Simulation summary

| Formula | Space group | System | Method | Polycrystalline longitudinal sound velocity [km s⁻¹] | Shear sound speed (polycrystalline) [km s⁻¹] | Debye temperature from elastic constants [K] | expt. |
|---|---|---|---|---|---|---|---|
| CdHg3Te4 | P-43m | - | DFT (LDA) | 3.027 | 1.355 | 141.0 | - |
| ST12 germanium | - | - | AM05 | 4.505 | 2.806 | 335.5 | Ge (3-layer polytype, Fd-3m): Debye temperature 360 K (calorimetric, fitted where Cm = half of 3R); Ge (Fd-3m): longitudinal speed of sound 5400 m/s, transverse speed of sound 3.1 km/s (293 K) |
| Cu₂S (copper(I) sulfide) | Fm-3m, no. 225 | - | PET-OMat-S+D3(BJ) (machine-learned potential) | 5.035 | 2.038 | 287.6 | Debye temperature 145 K (superionic cubic) |
| Mg₄SnSiO₈ | F-43m, no. 216 | - | rigid-ion Morse (force field) | 7.429 | 3.748 | 566.5 | - |
| AlRe₃ | Fm-3m, no. 225 | - | DFT (PBEsol) | 5.198 | 2.468 | 340.6 | - |
| zinc-blende Si₀.₅Ge₀.₅ | F-43m, no. 216 | - | GFN1-xTB (tight binding) | 5.964 | 3.290 | 383.0 | - |
| rock-salt GaAs | Fm-3m | on the lattice of AlAs | GFN1-xTB (tight binding) | 5.141 | 2.249 | 296.6 | unstrained GaAs (F-43m): longitudinal speed of sound 5150 m/s, transverse speed of sound 3.35 km/s (single crystal, 300 K, piezoelectrically active shear mode); unstrained GaAs (cubic, F-43m): Debye temperature 344 K |
| beta-mercury sulfide | F-43m, no. 216 | - | DFT (PBEsol) | 3.271 | 1.435 | 163.8 | HgS (cinnabar, P3121): longitudinal speed of sound 2.4 km/s, transverse speed of sound 1.27 km/s; HgS (phase not stated): Debye temperature 152 K (calorimetric, extrapolated to 0 K) |
| WRuSi | F-43m | - | MACE-MPA-0 (machine-learned potential) | 6.003 | 2.757 | 361.8 | - |
| rock-salt titanium carbide | Fm-3m, no. 225 | - | PET-OMat-S (machine-learned potential) | 9.669 | 5.747 | 873.6 | longitudinal speed of sound 10.09 km/s (ceramic, 96% dense, pulse-echo ultrasonic), transverse speed of sound 6.1 km/s (ceramic, 96% dense, pulse-echo ultrasonic), Debye temperature 935 K (300 K) |
| sperrylite (platinum diarsenide) | - | - | PET-OMAD-S (machine-learned potential) | 4.797 | 2.687 | 340.3 | Debye temperature 325 K (approximate) |
| rock-salt hafnium nitride | - | on the lattice of ScN | PET-MAD-S 1.6 (machine-learned potential) | 5.673 | 3.128 | 463.5 | unstrained HfN (NaCl type, Fm-3m): Debye temperature 291 K (298 K, diffraction, X-ray Debye-Waller factors) |
| NaCl-type lithium iodide | - | - | PET-MAD-S 1.6 (machine-learned potential) | 3.152 | 1.907 | 209.6 | longitudinal speed of sound 2.846 km/s (isotropic speed), transverse speed of sound 1.609 km/s (NaCl structure, polycrystal, derived from elastic constants and density, VRH average), Debye temperature 179.8 K (rock salt, single crystal, 295 K, from elastic constants, from Hill average velocities, ultrasonic pulse) |
| L12 titanium trialuminide | - | - | PET-OMat-S (machine-learned potential) | 7.420 | 4.357 | 573.7 | TiAl3 (I4/mmm): Debye temperature 681 K (single crystal, 295 K, from elastic constants, ultrasonic velocities) |
| SnS₂ (tin disulfide) | Pa-3, no. 205 | - | PET-OMat-S (machine-learned potential) | 4.650 | 2.170 | 260.3 | - |
| Rb₂NaYF₆ | Fm-3m, no. 225 | on the lattice of Cs2NaYF6 | PET-MAD-S 1.6+D3(BJ) (machine-learned potential) | 3.902 | 2.325 | 292.0 | - |
| antifluorite magnesium germanide | Fm-3m, no. 225 | - | DFT (PBEsol) | 5.965 | 3.748 | 442.1 | Debye temperature 492 K (from elastic constants measured by sound velocities at 80-300 K) |
| body-centered cubic molybdenum | - | - | SevenNet-l3i5 (machine-learned potential) | 5.618 | 1.812 | 244.0 | longitudinal speed of sound 6.37 km/s (bcc, at 2.25 MHz), transverse speed of sound 3.4 km/s (293 K), Debye temperature 377 K (b.c.c., 298 K) |
| rock-salt LaS | Fm-3m | - | PET-OMat-S (machine-learned potential) | 4.611 | 2.349 | 266.6 | Debye temperature 276 K (calorimetric, low-temperature specific heat) |
| cubic Laves phase HfZn₂ | - | - | DFT (r2SCAN) | 4.475 | 2.536 | 332.2 | Debye temperature 289 K (cubic Laves, MgCu2 type, calorimetric, low-temperature heat capacity) |
| KHgCl3 | Pm-3m | - | optB88-vdW | 3.588 | 1.734 | 186.2 | - |
| ScNiBi | F-43m | on the lattice of ScNiSb | CHGNet 0.3.0 (machine-learned potential) | 3.875 | 1.552 | 195.5 | - |
| L12 MnNi3 | Pm-3m | - | SevenNet-l3i5 (machine-learned potential) | 5.681 | 2.871 | 427.2 | - |
| SrPbO₃ (strontium plumbate) | Pm-3m, no. 221 | - | DFT (PBEsol) | 5.263 | 2.911 | 391.1 | - |
| CuAu-I Ga₀.₅Al₀.₅As | - | - | DFT (PBEsol) | 5.298 | 3.029 | 353.3 | - |
| rock-salt InN | Fm-3m | - | PW91 | 5.899 | 3.375 | 474.2 | InN (P63mc): Debye temperature 660 K (298 K) |
| half-Heusler MgCuSb | F-43m, no. 216 | - | PET-OMat-S (machine-learned potential) | 4.467 | 2.503 | 304.6 | - |
| ordered Cd₀.₇₅Hg₀.₂₅Se | P-43m, no. 215 | - | Stillinger-Weber (force field) | 3.760 | 2.088 | 228.6 | - |
| MnMo | Pm-3m, no. 221 | - | PET-OMat-S (machine-learned potential) | 5.327 | 2.343 | 332.0 | - |
| B2 ScCu | Pm-3m, no. 221 | - | SevenNet-0 (machine-learned potential) | 4.868 | 1.993 | 259.9 | - |
| Na₃AsSe₄ | I-43m, no. 217 | on the lattice of Na3PSe4 | PET-OMAD-S (machine-learned potential) | 3.049 | 1.528 | 177.8 | - |
| AgS | F-43m, no. 216 | - | PET-MAD-S 1.6 (machine-learned potential) | 3.891 | 1.161 | 139.4 | - |